Computed values

Formula, Space group, Case, Theory, Calculated band gap [eV], experiment
YIn₃, "P6₃/mmc, #194", -, HSE06, 0.00, "YIn3 (L1_2, Pm-3m): band gap = 0 eV (a metal, no gap)"
quaternary Heusler MnCoNiSn, "F4̄3m, #216", -, r2SCAN, 0.00, -
MgC2, P42/mnm, -, TASK, 3.16, -
Fe6TlGe, P4/mmm, -, PBEsol, 0.00, -
Ba₃Hf₂ZrO₉, "Cmmm, #65", -, HISS+SOC, 5.76, -
BaSrAgBi, "F4̄3m, #216", +3% biaxial strain parallel to (111), PBEsol, 0.00, -
BaRhO₆I, "P312, #149", "[112̄0], [0001] shear strain component = +4.5%", HISS+SOC, 4.30, -
TiO₂, "C2/m, #12", keeping the HfO₂ lattice, HSE06, 3.49, TiO2 (TiO2(B)): band gap = 3.0 eV (n-type)
Ga₂B₄As₃Sb₃, "P3m1, #156", "+2% (0001) biaxial strain, out-of-plane dimension fixed", LDA+SOC, 0.00, -
TbTlSe₂, "R3̄m, #166", -, PBEsol, 0.00, -
CaWO₄, "P2/c, #13", -, LDA, 3.15, -
Nb3Au2, I4/mmm, -, PBEsol+DMFT, 0.00, -
CsScCdCl₆, "P312, #149", -, GW (G0W0 from r2SCAN), 7.00, -
Ba₃LaY₃O₉, "R3, #146", -, PBEsol, 3.56, -
In₄GaAs₅, "Imm2, #44", -, HSE06, 0.50, "In0.8Ga0.2As (alloy, zinc blende, F-43m): band gap = 0.56 eV (film, 77 K, photoluminescence)"
CsBi2F7, Cmmm, "+1.5% uniaxial strain along [001], other dimensions held", optB88-vdW, 3.66, -